Simulation summary

1. TaWCo₆ (space group P6̄m2), spin polarization neglected: GGA-PBE V/N 11.8 Å^3/atom
2. Li₂CaGeO₄ (space group I4̄2m), (001)-plane biaxial strain: -0.5%: GGA-PBEsol orientationally averaged effective hole mass (harmonic average) 2.507 m_e, E_strain 0.329 meV per atom, ⟨σ_∥⟩ (tension positive) -0.854 GPa
3. ordered In₀.₅Al₀.₅Sb (space group Cm): WC V/N 25.8 Å^3/atom
4. PtNiAl₃ (space group P3m1): PET-OMat-S (machine-learned potential) elastic stiffness c44 78.97 GPa, ν_VRH 0.269, longitudinal wave speed c_L in a polycrystal 5.726 km s⁻¹, transverse sound velocity v_t of the polycrystalline aggregate 3.217 km s⁻¹, Debye temperature from elastic constants 431.2 K
5. Ta₆HfC₇ (space group Immm): PET-OMAD-S (machine-learned potential) formation energy per atom -0.75 eV/atom
6. fluorite-type Al₂Cu, I4/mmm before relaxation: AM05 V/N 15.7 Å^3/atom [expt.: Al2Cu (I4/mcm): volume = 14.96 Å³/atom (diffraction)]
7. Ag₂InSn (space group P3m1): GGA-PBEsol (remark: doubtful) electronic DOS in a window of about ±0.2 eV centered on the Fermi energy 0.369 states/eV per atom
8. CsCl-type MnV: r²SCAN V/N 11.6 Å^3/atom [expt.: volume = 12.19 Å³/atom (diffraction)]
9. MnFeCoNi₅ (space group P4/mmm), fixed MnFePtNi₅ cell: WC (remark: doubtful) electronic DOS in a window of about ±0.2 eV centered on the Fermi energy 0.941 states/eV per atom, spin polarization around the Fermi energy -34.26 %
10. antifluorite Li₂S (space group Fm3̄m): AM05 lowest zone-centre optic mode frequency (negative when imaginary) 323.7 1/cm, mean high-frequency relative permittivity 3.871, isotropically averaged refractive index n(λ → ∞) 1.967, extraordinary minus ordinary refractive index 0.000
11. ordered W₀.₇₅Mo₀.₂₅ (space group P2/m), +1.5% uniaxial deformation along [100], cell otherwise fixed: GGA-PBEsol (remark: doubtful) E_strain 5.005 meV per atom
12. TaNb3V2N6 (space group P3m1), -0.75% biaxial strain in the (0001) plane: r²SCAN electronic DOS in a window of about ±0.4 eV centered on the Fermi energy 0.135 states/eV per atom, E_strain 2.953 meV per atom, ⟨σ_∥⟩ (tension positive) -5.951 GPa
13. B₂NAs (space group P6̄m2): rev-vdW-DF2 V/N 13.4 Å^3/atom
14. gamma-TiH (space group P4₂/mmc), (001)-plane biaxial strain: +3%: PET-OMAD-S (machine-learned potential) V/N 9.9 Å^3/atom
15. BaCaZr₂O₆ (space group I4̄2m): GGA-PBEsol calculated smallest valence-to-conduction band gap at the same k-point 3.726 eV
16. osbornite (TiN): revPBE electronic DOS in a window of about ±0.2 eV centered on the Fermi energy 0.406 states/eV per atom, ⟨v_F⟩ 7.281 10⁵ m/s